## C14H14Cl2N2OZn (P-1)
r²SCAN+D3(BJ) results
remark: doubtful: the cell isn't fully relaxed
volume per atom: 11 Å^3/atom
experimental value: volume = 11.29 Å³/atom (293 K, diffraction)

## Rb2Sc2As2S (I4/mmm)
PET-MAD-S 1.6 (machine-learned potential) results
lowest optical phonon frequency at Γ (imaginary shown as negative): -40.64 1/cm

## Li2In2SiS6 (Cc)
r2SCAN results
calculated smallest direct gap: 2.648 eV
experimental value: band gap = 3.61 eV (powder)

## CuBiO2 (P63/mmc)
N12-SX results
remark: doubtful: the result may have an error that comes from the set-up or the analysis
strong optical absorption onset E_onset at 10 μm⁻¹: 3.782 eV
spectral reflectance at 589 nm: 16.58 %
index of refraction at 589 nm: 2.374
index of refraction at 193 nm: 2.415
193 nm extinction coefficient: 1.226

## CoCu3 (Cmmm)
PBEsol results
local orbital moment on the most magnetic species: 0.088 μ_B
Hill-averaged Poisson ratio: 0.325
longitudinal sound velocity vl (polycrystalline): 5.429 km/s
shear sound speed (polycrystalline): 2.766 km/s
Debye temperature ΘD from the average sound velocity: 414.0 K

## ZnScAlSe2Te2 (C2)
WC results
remark: doubtful: it includes the strain energy of another functional's geometry
ΔEf: -0.7 eV/atom

## Li3Ge (Fm-3m)
MACE-MPA-0 (machine-learned potential) results
isotropic shear modulus μ (Hill approximation): 20.57 GPa
E_Hill: 49.67 GPa
c11: 36.93 GPa
c12: 23.99 GPa
c44: 42.31 GPa
Hill-averaged Poisson ratio: 0.207

## AlSCl (R3m)
rev-vdW-DF2 results
volume per atom: 23 Å^3/atom

## Rb2AgBr7 (I4/mmm)
GW (G0W0 from PBE) results
calculated smallest direct gap: 1.683 eV

## SrCaSn2O6 (P4/mmm)
PBEsol+D3 results
ΔEf: -2.3 eV/atom

## Bi8Te3 (R-3m), -1.5% biaxial strain in the (0001) plane
mBEEF results
volume per atom: 34 Å^3/atom

## InSiS3 (P-31m), +1% uniaxial strain parallel to [1-100]
r²SCAN+D3(BJ) results
volume per atom: 22 Å^3/atom

## Y2Zn2In (P4/mbm)
PET-OMat-S (machine-learned potential) results
incompressibility: 62 GPa

## CdHg2ZnTe4 (I-4)
HSE06 results
volume per atom: 34 Å^3/atom

## Hf2N2Se (P63/mmc)
HSE06 results
calculated energy gap: 1.4 eV

## MgSiO3 post-perovskite (Cmcm), +1.2% uniaxial strain parallel to [100]
CHGNet 0.3.0 (machine-learned potential) results
volume per atom: 8 Å^3/atom
experimental value: unstrained MgSiO3 (Pbca): volume = 10.41 Å³/atom (diffraction)

## Cs2MgGe (Cmcm)
HSE06 results
volume per atom: 43 Å^3/atom

## Sr2UPbO6 (Fm-3m)
PBEsol0 results
calculated smallest direct gap: 3.043 eV

## SiO2 (P21), [100]–[010] shear strain: +3%
MS0 results
harmonic mean of the directional hole effective masses: 3.280 m_0
ΔE vs. the undeformed cell: 1.241 meV/atom
tangential stress: 0.835 GPa

## Au8Zn2Ga (C2/m)
WC results
DOS within ~0.4 eV of EF: 0.273 states/eV per atom

## Ti2SiSbTe2 (P-4m2)
optB88-vdW results
volume per atom: 21 Å^3/atom

## CaAs (F-43m)
LDA results
volume per atom: 35 Å^3/atom
experimental value: CaAs (P-62m): volume = 26.39 Å³/atom (diffraction)

## CoPt2Ni9 (P4/mmm)
PBEsol+DMFT results
long-time d-shell moment in the paramagnet (maximum over sites): 1.521 μ_B
maximum equal-time d-shell moment: 1.843 μ_B

## Zr5SnSi2 (I4/mcm)
PBEsol results
ΔEf: -0.8 eV/atom

## RhCo7 (P-6m2)
BEEF-vdW results
magnetic moment per atom: 1.5 μB per atom

## C6H18Cr2N12 (R-3), 1 GPa
HSE06 results
remark: doubtful
harmonic mean of the directional hole effective masses: 5.204 m_0

## V2CrMo (P4/mmm)
r2SCAN results
incompressibility: 233 GPa

## Nb3Ge2 (P4/mbm)
PBEsol results
ΔEf: -0.5 eV/atom

## Ag7Ni3 (C2/m)
PET-OMat-S (machine-learned potential) results
isotropic shear modulus μ (Hill approximation): 31.83 GPa
E_Hill: 86.78 GPa
Hill-averaged Poisson ratio: 0.363
longitudinal sound velocity vl (polycrystalline): 3.867 km/s
shear sound speed (polycrystalline): 1.793 km/s
Debye temperature ΘD from the average sound velocity: 240.5 K

## YB12 (Fm-3m), in the UB12 lattice
PBEsol+SOC results
DOS within ~0.4 eV of EF: 0.074 states/eV per atom

## Ti4MoIr3 (I4/mmm)
HSE06 results
DOS within ~0.2 eV of EF: 0.407 states/eV per atom
c11: 384.6 GPa
c12: 169.6 GPa
c13: 158.9 GPa
c33: 452.3 GPa
c44: 110.7 GPa

## LaTaN2O (Fmmm)
r2SCAN results
electron band mass: 0.38 m_0